At the r2SCAN+D3(BJ)-ATM level, an isolated sheet of Pt3Se4Te2 (Cm) (2 ML) (remark: doubtful) shows an ionization potential of 4.4 eV.
At the HISS+SOC level, a (100) slab of BaMgBiF (P4/nmm) (7.0 Å thick film) shows a computed band gap Eg of 0.9 eV. In experiments on bulk BaMgBiF (LaOAgS-type (1111) tetragonal, P4/nmm), the band gap is 0.9 eV (powder, diffuse reflectance).